Calculated properties

formula; space group; theory; remark; formation energy per atom [eV per atom]; expt.
Pb2MnO4; P-421c; r²SCAN; -; -1.62; -
Nd10 O1 Se14; I4_1/acd, No. 142; r²SCAN; -; -2.30; -
Ba2YInTe5; Cmc21; HSE06+D3; -; -1.56; -
aluminum chloride; C2/m, No. 12; optB88-vdW; -; -1.80; formation enthalpy = -704.2 kJ/mol, or -1.825 eV/atom (298.15 K)
cooperite (platinum(II) sulfide); -; r²SCAN; -; -0.52; formation enthalpy = -81.6 kJ/mol (cooperite)
CsCl-type LuPd; Pm-3m; BEEF-vdW, with its ensemble's spread; -; -0.90; -
B1 cerium nitride; -; PBEsol; -; -1.56; formation enthalpy = -326 kJ/mol, or -1.69 eV/atom (rock salt)
pyrite-type SiAs2; Pa-3; PBE; -; 0.04; SiAs2 (Pbam): formation enthalpy = -11.1 kJ/mol (298 K, direct synthesis drop calorimetry)
Cs2Hg6S7; P42nm; PBE; -; -0.42; -
alpha-tin selenide; Pnma, No. 62; PBE0; -; -0.44; formation enthalpy = -91 kJ/mol
Hg3 S4 Tl2; C2/c, No. 15; PBE; it relaxed far from the starting structure; -0.23; -
Cs2MgSn3Se8; P212121; BLYP; it relaxed far from the starting structure; -0.79; -
zero-dimensional perovskite Cs4PbBr6; R-3c; SCAN; -; -1.77; -
Au2 Lu1; I4/mmm, No. 139; PBE0; -; -0.87; -
γ′-Fe4N; Pm-3m; revPBE; -; 0.01; formation enthalpy = -11.1 kJ/mol (γ', 298 K)
rock salt tantalum carbide; Fm-3m, No. 225; PBE; -; -0.59; formation enthalpy = -146.4 kJ/mol (single crystal, 298 K)
Al20 La1 V2; Fd-3m, No. 227; PBE+D3; -; -0.21; -
sodium peroxide; P-62m, No. 189; r2SCAN+rVV10; -; -1.24; formation enthalpy = -510.9 kJ/mol (298 K)
akimotoite (magnesium metasilicate); -; rVV10; -; -2.84; formation enthalpy = -1509 kJ/mol (akimotoite, 298 K)
CsGdCdSe3; Cmcm; vdW-DF3-opt2; -; -1.40; -
V5Ge3; I4/mcm; vdW-DF2; -; -0.12; formation enthalpy = -331.8 kJ/mol (tetragonal, 298 K)
Ag2 K1 S3 Sb1; P-1, No. 2; revPBE+D3; -; -0.46; -
rhombohedral CsGeCl3; R3m; r2SCAN+D3; -; -1.59; -
indium antimonide; -; AM05; -; -0.10; formation enthalpy = -7.44 kcal/mol (298 K)
Nb3Se5Cl7; P21/m; rVV10; -; -1.11; -
F1 O5 Pb1 Se1 V1; Pbca, No. 61; r2SCANh; -; -1.85; -
cesium tetrachloromercurate; Pnma, No. 62; vdW-DF2; -; -1.61; -
Ag2 Lu1; I4/mmm, No. 139; rev-vdW-DF2; -; -0.34; -
K2NiF4-type distrontium ruthenate; -; BLYP; -; -2.22; -
3R-zirconium dichloride; -; HSE06; -; -1.84; ZrCl2 (phase not stated): formation enthalpy = -120 kcal/mol (single crystal, 298.15 K)
neodymium vanadate; I4_1/amd, No. 141; revTPSS; -; -2.98; -
BaAl4Se7; Pc; rev-vdW-DF2; -; -1.13; -